With r2SCAN, we obtain for Sc5InN6 (P2/m) (+1% uniaxial strain along [010]) an electron effective mass m* of 0.33 m₀.

Calculations on ordered Mg0.75Zn0.25S (P3m1) with LDA yield a hole eff. mass (directional harmonic avg.) of 0.583 m₀.

Calculations on Hf5NbC6 (C2/m) with r2SCAN yield a mean atomic volume of 12 Å³ per atom.

Calculations on NbWO4 (Pmn21) with PBEsol yield a mean atomic volume of 11 Å³ per atom.

Calculations on Ge3Pb2C3 (P3m1) with PBE yield a density of electronic states g(E) within roughly 0.2 eV on either side of the Fermi level of 0.336 states/eV per atom.

With r2SCAN, we obtain for Ga2AlN3 (R3) a unit cell dimension a of 5.472 Å, a lattice constant c of 15.39 Å, a D_calc of 5.205 g/cm3 and a mean nearest-neighbour distance of 1.913 Å.

With PBE, we obtain for TaCr5N6 (P-6m2) (-1.5% biaxial strain in the (0001) plane) an out-of-plane strain ε⊥ for the (0001) orientation of 0.596 %.

Calculations on KFeF3 (Pm-3m) with PBEsol+U (remark: not the ground state) yield a mean atomic volume of 14 Å³ per atom. When KFeF3 (Pm-3m) is measured, the volume is 13.98 Å³/atom (diffraction).

With PBE, we obtain for a 2D sheet of Hf2TaSe6 a unit cell dimension a of 3.666 Å, a b of 19.09 Å, a mean nearest-neighbour distance of 2.644 Å, a vertical distance between the top and bottom atoms of 3.244 Å, a shortest Se–neighbor distance in the first coordination shell of 2.618 Å and a longest Se–X distance (X = first-shell neighbor) of 2.689 Å.

With GFN1-xTB (tight binding), we obtain for ordered GaP0.25As0.5Sb0.25 (Pm) a mean atomic volume of 25 Å³ per atom.

With PBEsol, we obtain for ordered AlP0.6As0.4 (R3m) (remark: doubtful: it includes the strain energy of another functional's geometry) a formation energy of -0.5 eV per atom.

Calculations on MoSSe (P3m1) (+0.5% biaxial strain in the (0001) plane) with PBE+D3(BJ) yield an out-of-plane strain ε⊥ for the (0001) orientation of -0.181 %.

Calculations on Mg2ZnO3 (P-3m1) with HSE06@PBE yield a calculated band gap of 5.0 eV.

With PBEsol, we obtain for HfTiSi4 (Amm2) (-1% uniaxial strain along [100]) a calculated band gap of 0.0 eV.

With LDA, we obtain for hexagonal BN an elastic constant C33 of 47.21 GPa, an elastic constant C44 of 7.48 GPa and a Poisson's ratio (Voigt–Reuss–Hill average) of 0.232. In experiments on BN (P63/mmc), the C33 is 27.6 GPa (hexagonal layered, Brillouin scattering), the C44 is 6.2 GPa (hexagonal, Raman spectroscopy) and the Poisson's ratio is 0.3 (hexagonal (h-BN)).

Calculations on Bi4PO4I (C2/m) with LDA (remark: doubtful: it includes the strain energy of another functional's geometry) yield a formation energy of -1.0 eV per atom.

With PET-OMat-S (machine-learned potential), we obtain for Ba3ZrTi2O9 (Pmm2) (uniaxially strained by -2.4% along [010], zero transverse strain) a strain energy Es of 7.202 meV atom⁻¹ and a uniaxial normal stress (compression negative) of -7.004 GPa.

Calculations on InGaAsBi (R3m) with LDA (remark: without LO-TO splitting) yield a highest-frequency Γ mode without LO–TO splitting of 240 cm-1.

Calculations on rocksalt HfN (-2.4% biaxial (001) strain at constant perpendicular cell length) with PET-OMat-S (machine-learned potential) (remark: without LO-TO splitting) yield a highest-frequency Γ mode without LO–TO splitting of 545 cm-1.

With PBE, we obtain for Cr4Nb2Si5 (Ibam) a highest spin magnetic moment among all atomic sites of 0.310 μB.

Calculations on Sc2InN3 (P-3m1) (+1.2% isotropic strain within the (0001) plane) with HSE03 yield a calculated band gap of 2.0 eV.

Calculations on CuIn2Sn2 (C2/c) (uniaxial [010] strain of -3%) with MACE-MPA-0 (machine-learned potential) yield a mean atomic volume of 24 Å³ per atom.

With PET-OMat-S (machine-learned potential), we obtain for YSc3GaN5 (Cm) a bulk modulus B of 171 GPa.

Calculations on Co3NiB2 (Fmm2) (uniaxial [010] strain of +1.5%) with PBE yield a net magnetic moment μ of 0.5 μB/atom.